DFT results

antiperovskite SnSr₃O (No. 221) / r²SCAN / min. optical phonon freq. at Γ (imag. as negative) 86.51 cm⁻¹
TaHf₂Se₃Te₃ (No. 156), -3% biaxial strain in the (0001) plane / HSE06+D3(BJ) / electronic DOS in a window of about ±0.2 eV centered on the Fermi energy 0.354 states/eV per atom / total energy per atom referenced to zero strain 19.57 meV/atom / ⟨σ_∥⟩ (tension positive) -4.410 GPa
anatase TiO₂ (No. 141) / LAK / calculated E_g 2.71 eV; vs measured: band gap = 3.2 eV (anatase)
CuSc2InN (P4/mmm) / LDA / enthalpy of formation -0.94 eV per atom
Mn2FeSi (P4/mmm) / PBEsol+SOC / electronic DOS in a window of about ±0.2 eV centered on the Fermi energy 0.944 states/eV per atom / maximum spin magnetic moment on a single atom 1.991 μB / maximum on-site orbital magnetic moment (absolute value) 0.042 μB
ordered Cd₀.₂Hg₀.₄Zn₀.₄Se (No. 160) / r²SCAN (remark: without LO-TO splitting) / highest Γ-point phonon frequency 229 cm⁻¹
Zn₂CdBeSe₄ (No. 8) / LDA / calculated E_g^dir 1.155 eV
IrLiNa₂Br₆ (No. 164) / DD-PBE0 / calculated E_g 4.53 eV